Computed values

* intermetallic ScAuAg (P4/nmm, no. 129), (100) facet, 5.3 Å film: mTASK density of states within about 0.2 eV of the Fermi level 0.573 states/eV per atom
* intermetallic Mg3Lu3Ir2Au (P-62m, no. 189): PET-MAD-S 1.6 (machine-learned potential) bulk modulus 94 GPa
* YCuOSe (P4/nmm, no. 129), (100) facet, 9.6 Å film: HISS calculated smallest direct gap 1.982 eV; vs experiment: bulk YCuOSe (tetragonal, P4/nmm): optical gap = 2.58 eV (powder, direct, diffuse reflection)
* intermetallic Ru2IrCo (P-6m2, no. 187): DFT (PBEsol) density of states within about 0.4 eV of the Fermi level 1.069 states/eV per atom, spin polarisation near the Fermi level 0.55 %, largest spin moment on one atom 0.981 μB
* AsTe2 (P-3m1, no. 164), (10-11) facet, 15.0 Å film: hybrid DFT (HSE06) (remark: doubtful: it includes the strain energy of another functional's geometry) surface energy 0.22 J/m²
* Al2Te5 (C2/m), sheet, 3 layers: DFT-LDA ionization energy 4.99 eV
* Cr3CN (Cmcm), (110) surface, 7.9 Å film: DFT (r2SCAN) mean distance to the nearest neighbour 1.916 Å, distance between the film's outermost nuclei 6.716 Å, shortest distance between two atoms 1.844 Å
* intermetallic TiNi2CuAl2 (Amm2, no. 38), (010) facet, 6.3 Å film: r2SCAN+rVV10 (remark: doubtful: it includes the strain energy of another functional's geometry) surface energy 1.85 J/m²
* Sc5ZrP6 (C2/m), (010) surface, 16.7 Å film: hybrid DFT (HSE06) (remark: doubtful: it includes the strain energy of another functional's geometry) surface energy 1.61 J/m²
* vacancy-ordered double perovskite Rb2TiCl6: hybrid DFT (HSE06) volume 28.9 Å³ per atom; vs experiment: volume = 27.13 Å³/atom (diffraction)
* SrIrGe3 (I4mm), (100) surface, 13.3 Å film: r2SCAN+SOC (remark: doubtful: it includes the strain energy of another functional's geometry) surface energy 0.94 J/m²
* intermetallic Pt3Ni4 (R3m, no. 160): DFT (PBEsol) calculated band gap 0.00 eV
* ZnTeMoO6 (P21212, no. 18), ultrathin sheet, 1 layer: TM ionization energy 7.81 eV
* titanium manganese telluride Ti2MnTe6, ultrathin sheet: HISS work function 5.38 eV
* hexagonal perovskite Ba5Ta4O15, Hf_{Ba} (site 1 of 3), 1 in 5: DFT (PBEsol) calculated widest gap near the Fermi level 2.669 eV, calculated gap between filled and empty levels 0.000 eV; vs experiment: Ba5Ta4O15 (P-3m1): optical gap = 4.06 eV (undoped)
* GaAl2B2As5 (R3m, no. 160), (11-20) facet, 3.8 Å film: rev-vdW-DF2 (remark: doubtful: it includes the strain energy of another functional's geometry) surface energy 0.58 J/m²